Computed values

DFT (PBEsol) predicts that AlGa2GdO6 (R3) has a conduction-band effective mass of 0.33 m₀.
DFT (PBEsol) predicts that Na2NbO6Ta (R3) has an atomic volume of 11.9 Å³ per atom.
DFT (PBEsol) predicts that Ag5CuSn2 (Pm) (+0.5% uniaxial strain along [001]) has a near-Fermi-level density of states (DOS, window half-width ≈ 0.2 eV) of 0.262 states/eV per atom.
SevenNet-0 (machine-learned potential) predicts that Ti4W2CN (P-3m1) has a bulk elastic modulus of 220 GPa.
SevenNet-l3i5 (machine-learned potential) gives anatase TiO2 (I41/amd) (remark: without LO-TO splitting) a highest-frequency Γ mode without LO–TO splitting of 559 cm⁻¹. Experiment gives TiO2 (I41/amd) a highest zone-centre phonon of 639 cm⁻¹ (anatase, powder, Raman).
DFT (PBEsol) gives AuCdY6 (Pm-3) (at 6 GPa) a near-Fermi-level density of states (DOS, window half-width ≈ 0.2 eV) of 1.417 states/eV per atom.
MACE-MPA-0 (machine-learned potential) gives ordered Mg3Sb1.5As0.5 (R-3m) an elastic stiffness constant C44 of 15.12 GPa, a ν (Hill average) of 0.312, a polycrystalline P-wave velocity of 4.318 km s⁻¹, a vt (polycrystal) of 2.257 km s⁻¹ and a θD^el of 246.5 K.
DFT (PBEsol) predicts that ordered Si0.5Ge0.5 (Cm) (uniaxially strained by -1.5% along [100]) has a strain energy per atom of 2.093 meV per atom and a uniaxial stress (+ tensile, − compressive) of -2.035 GPa.
RPBE predicts that ordered RbCl0.75Br0.25 (Pmmm) has a conduction-band effective mass of 0.35 m₀.
DFT (PBE) predicts that TaV2MoSe6 (R3) (+0.75% biaxial strain in the (0001) plane) (remark: doubtful) has a strain along the (0001) plane normal of -0.828 %.
vdW-DF2 gives ordered In0.625Al0.375N (P1) (remark: doubtful: it includes the strain energy of another functional's geometry) a formation energy of -0.58 eV/atom.
DFT (PBEsol) gives TiZn (Pm-3m) (at 9 GPa) a lattice parameter along the a axis of 3.037 Å, a mass density of 6.716 g/cm³, an average nearest-neighbor distance of 2.630 Å and an average distance from the Zn site to its 8 nearest neighbors of 2.630 Å. As measured, TiZn (B2 (CsCl type), Pm-3m) at ambient pressure has a = 3.146 Å.
DFT (PBE) predicts that fcc Au has an atomic volume of 17.9 Å³ per atom. Measurements on it find a volume of 16.96 Å³/atom (diffraction).
DFT (PBEsol) gives Al3CoCu (P3m1) an atomic volume of 13.8 Å³ per atom.
HSEsol predicts that CoHg5O6 (P3m1) has a largest single-site spin moment (m_max) of 2.666 μB.
DFT (PBEsol) gives CdS2SeZn2 (P3m1) a conduction-band effective mass of 0.12 m₀.
DFT (PBE) gives rock-salt AgF (under biaxial strain of +1% in the (110) plane) a mean carrier speed at the Fermi energy of 2.160 10⁵ m/s.
rigid-ion Morse (force field) gives Ba2O6TiZr (P4mm) (ε_biax = +2% in the (001) plane, all other strains zero) (remark: doubtful) a strain energy per atom of 12.95 meV per atom and a mean in-plane normal stress in the tension-positive convention of 7.119 GPa.
PET-OMat-S+D3(BJ) (machine-learned potential) predicts that alpha-cristobalite SiO2 (P41212) (+3.38% shear strain between [110] and [001]) has a strain energy per atom of 3.466 meV per atom and a shearing stress (τ) of 2.348 GPa.
DFT-LDA predicts that a sheet of InGaSe2 (remark: doubtful) has a hole effective mass (harmonic mean over directions) of 0.316 m₀.
DFT-LDA gives a freestanding sheet of Se2W a valence band maximum below the vacuum level of 5.35 eV.
HSE06 hybrid DFT predicts that GeO6SiZr (P2) (at the lattice parameters of TiGeSiO6) has a calculated E_gap of 6.55 eV.
DFT (PBE) predicts that a freestanding sheet of MoSSe has a calculated E_gap of 1.53 eV.
DFT (PBE) gives SnGe9 (Imm2) (-1% biaxial strain in the (100) plane) an atomic volume of 24.7 Å³ per atom.
DFT (PBEsol) gives tetragonal C2La (I4/mmm) (uniaxially strained by -0.8% along [001]) a lowest q = 0 optical phonon frequency ν_opt (minus sign if imaginary) of 287.2 cm⁻¹.
rev-vdW-DF2 gives MoSe2Te2W (P-6m2) a formation energy of -0.37 eV/atom.
DFT (PBEsol) gives Cu2O4SnZn (P-3m1) (under biaxial strain of +1.5% in the (0001) plane) a strain along the (0001) plane normal of -1.030 %.
GLLB-SC gives Br4MoN2Si (Amm2) a conduction-band effective mass of 1.35 m₀.
WC predicts that O3PbSn (Amm2) has a calculated minimum direct band gap of 1.702 eV. In the lab, O3PbSn (Fd-3m) shows a band gap of 2.8 eV (powder, UV-vis diffuse reflectance).
DFT-LDA predicts that AlBa2O6Os (Fm-3m) (remark: not the ground state; doubtful: it includes the strain energy of another functional's geometry) has a formation energy of -2.64 eV/atom.
PET-OMat-S+D3(BJ) (machine-learned potential) gives In5Sb2As3 (C2) (remark: without LO-TO splitting) a highest-frequency Γ mode without LO–TO splitting of 214 cm⁻¹.
DFT-LDA gives Ge2Se3Sn (C2/m) (under biaxial strain of +0.75% in the (010) plane) a strain energy per atom of 1.065 meV per atom and a mean in-plane normal stress in the tension-positive convention of 0.984 GPa.